Simulation summary

[r²SCAN+D3(BJ)] C₁₀H₄F₃NO₂S [P2₁/c], under 8 GPa pressure: cell volume per atom = 8.5 A^3/atom; vs lab value: C10H4F3NO2S (P21/c) at ambient pressure: volume 11.35 Å³/atom (120 K, diffraction)